First-principles data

Crystal; Symmetry; Case; Theory; Result; measured
monoclinic Na2NbO6Ta; C2; -; PBE; "unit-cell edge length a 5.203 angstrom; unit-cell edge length b 9.713 angstrom; lattice constant c 5.637 angstrom; β (conventional cell) 101.6 deg"; -
rhombohedral Cd6SSe5; R3; substitutional Ag impurity at the Cd site (Ag_Cd) (site 2 of 4), 16.7% Ag-doped; r2SCAN; "unit-cell edge length a 7.417 angstrom; lattice constant c 21.01 angstrom; ⟨dNN⟩ (dopant site, 4-fold coordination) 2.601 angstrom; change in cell volume per atom -1.563 %"; -
hexagonal Al6TaTi; P-6m2; -; PBEsol; "unit-cell edge length a 5.567 angstrom; lattice constant c 4.675 angstrom"; -
monoclinic BiSbTe3; P2/m; -; PBE+D3(BJ); "unit-cell edge length a 7.509 angstrom; unit-cell edge length b 4.326 angstrom; lattice constant c 10.37 angstrom; volumetric mass density 7.252 g/cc; mean NN distance 3.052 angstrom; β (conventional cell) 104.0 deg"; -
Ta2NbGe3Si3; C2; -; PBE; "unit-cell edge length a 4.904 angstrom; unit-cell edge length b 8.495 angstrom; lattice constant c 6.702 angstrom; volumetric mass density 9.004 g/cc; mean NN distance 2.632 angstrom; β (conventional cell) 90.00 deg"; -
CdZnSnO4; Pmc21; -; PBE; "unit-cell edge length a 3.283 angstrom; unit-cell edge length b 5.276 angstrom; lattice constant c 10.79 angstrom; volumetric mass density 6.410 g/cc; mean NN distance 2.022 angstrom; average bond length from Cd to its 6 closest atoms 2.369 angstrom"; -
famatinite-type Cu3SbSe4; -; substitutional S impurity at the Se site (S_Se), substituted fraction x = 1/16; PBE; "unit-cell edge length a 5.709 angstrom; lattice constant c 11.38 angstrom; ⟨dNN⟩ (dopant site, 4-fold coordination) 2.353 angstrom; change in cell volume per atom -0.963 %"; -
SnGeO4; Pmn21; Bi substituting for Ge, 1 in 4; PBE; "unit-cell edge length a 3.164 angstrom; unit-cell edge length b 9.531 angstrom; lattice constant c 4.718 angstrom; ⟨dNN⟩ (dopant site, 6-fold coordination) 2.187 angstrom; change in cell volume per atom 6.810 %"; -
HfWN2; P-6m2; -; PBE; "unit-cell edge length a 2.947 angstrom; lattice constant c 5.901 angstrom"; -
TiO2; Fd-3m; Cl substituting for O, 1 in 16; PBEsol; "unit-cell edge length a 8.260 angstrom; ⟨dNN⟩ (dopant site, 2-fold coordination) 2.366 angstrom; change in cell volume per atom -3.010 %"; -
rhombohedral PtS7SeSn3; R3m; substitutional P impurity at the Se site (P_Se), substituted fraction x = 1/4; r2SCAN; "unit-cell edge length a 7.454 angstrom; lattice constant c 17.59 angstrom; ⟨dNN⟩ (dopant site, 3-fold coordination) 2.589 angstrom; change in cell volume per atom 0.184 %"; -
orthorhombic S2TiV; Pmc21; -; PBEsol; "unit-cell edge length a 3.256 angstrom; unit-cell edge length b 5.782 angstrom; lattice constant c 5.884 angstrom; volumetric mass density 4.885 g/cc; mean NN distance 2.339 angstrom; min. internuclear distance 2.330 angstrom"; -
hexagonal ordered W0.5Mo0.5Te2; P-6m2; substitutional Bi impurity at the W site (Bi_W), (0001)-oriented, in-plane biaxial strain of -1.6%, 1 of 4 sites doped; rev-vdW-DF2; "unit-cell edge length a 3.478 angstrom; lattice constant c 14.96 angstrom; ⟨dNN⟩ (dopant site, 6-fold coordination) 3.069 angstrom; change in cell volume per atom 5.311 %"; -
orthorhombic MoN4NbZr2; Pmm2; -; LDA; "unit-cell edge length a 3.003 angstrom; unit-cell edge length b 5.463 angstrom; lattice constant c 5.212 angstrom"; -
hexagonal AgCaP; P-62m; -; PBEsol; "unit-cell edge length a 6.924 angstrom; lattice constant c 4.145 angstrom; volumetric mass density 5.179 g/cc; mean NN distance 2.719 angstrom; min. internuclear distance 2.638 angstrom"; a = 7.045, c = 4.174 Å (powder, Guinier X-ray diffraction)
trigonal CaCd2P2; P-3m1; -; PBEsol; "unit-cell edge length a 4.245 angstrom; lattice constant c 6.929 angstrom"; a = 4.277, c = 7.031 Å (diffraction)